DFT results

1. trigonal VSi<sub>3</sub>C<sub>4</sub> in #156, using the ZrSi<sub>3</sub>C<sub>4</sub> cell parameters: GGA-PBE computed bandgap 0.00 eV
2. quartz-type germanium(IV) oxide, pressure: 3 GPa: PET-OMat-S (machine-learned potential) (remark: without LO-TO splitting) highest phonon wavenumber at q = 0 (without LO–TO splitting) 881 1/cm [expt.: GeO2 (P3121) at ambient pressure: highest zone-centre phonon = 960 cm⁻¹ (Raman)]
3. Hf<sub>4</sub>P<sub>2</sub>TeSe<sub>3</sub>Cl<sub>2</sub>, nanosheet: r²SCAN (remark: doubtful) electron affinity χ 4.85 eV
4. ZnWO4 in P2/c, +0.75% uniaxial strain along [100]: GGA-PBEsol longest Zn–X distance (X = first-shell neighbor) 2.195 Å, average transverse strain -0.239 %
5. cubic YFeS<sub>3</sub> in #221: GGA-PBEsol (remark: doubtful) magnetization M 0.53 μB per atom
6. wurtzite aluminium antimonide: LDA computed direct band gap 1.057 eV [expt.: AlSb (cubic): smallest direct gap = 2.3 eV (4.2 K, at the Γ point)]
7. trigonal GaAlN<sub>2</sub> in #156, +2% uniaxial deformation along [11-20], cell otherwise fixed: GGA-PBEsol (remark: without LO-TO splitting) highest phonon wavenumber at q = 0 (without LO–TO splitting) 686 1/cm
8. monoclinic InGaN<sub>2</sub> in #8, ε_[100] = -0.8%, uniaxial: PET-OMat-S (machine-learned potential) energy difference ΔE with respect to the unstrained lattice 0.541 meV/atom, uniaxial stress (+ tensile, − compressive) -1.561 GPa